Pr5C2Br9 (P21/c): theory against experiment

Volume
- lab: 29.50 Å³/atom (diffraction)
- calculated, r2SCAN+rVV10: 29.94 Å³/atom